How well do first-principles methods describe SrSi6N8 (Imm2)?

### Band gap
| source | value | notes |
|---|---|---|
| expt. | 3.6 eV | powder, diffuse reflectance edge |
| GLLB-SC | 5.63 eV | calculated |
| DFT (r2SCAN) | 3.71 eV | calculated |
| GW (G0W0@r²SCAN) | 5.24 eV | calculated |
| PBE0@PBE | 5.18 eV | calculated |
| r²SCAN+rVV10 | 3.67 eV | calculated |
| DFT (PBE) | 3.22 eV | calculated |
| DFT (PBEsol) | 3.12 eV | calculated |
| an optimally tuned hybrid with spin-orbit coupling | 5.19 eV | calculated |
| hybrid DFT (HSE06) | 4.45 eV | calculated |
| G0W0 with spin-orbit coupling | 5.24 eV | calculated |
| DD-r²SCANH with spin-orbit coupling | 5.38 eV | calculated |
| PBEsol+D3 | 3.13 eV | calculated |
| mBJ | 4.45 eV | calculated |
| G0W0@r²SCAN | 5.24 eV | calculated |

### Volume
| source | value | notes |
|---|---|---|
| expt. | 11.64 Å³/atom | diffraction |
| DFT (PBEsol) | 11.77 Å³/atom | calculated |
| PET-MAD-S 1.6 (machine-learned potential) | 11.73 Å³/atom | calculated |
| PBEsol+D3(BJ) | 11.6 Å³/atom | calculated |
| DFT (r2SCAN) | 11.74 Å³/atom | calculated |
| hybrid DFT (HSE06) | 11.71 Å³/atom | calculated |
| PET-OMat-S (machine-learned potential) | 12.01 Å³/atom | calculated |
| MACE-MPA-0 (machine-learned potential) | 12.03 Å³/atom | calculated |
| r²SCAN+rVV10 | 11.67 Å³/atom | calculated |
| DFT (PBE) | 12.01 Å³/atom | calculated |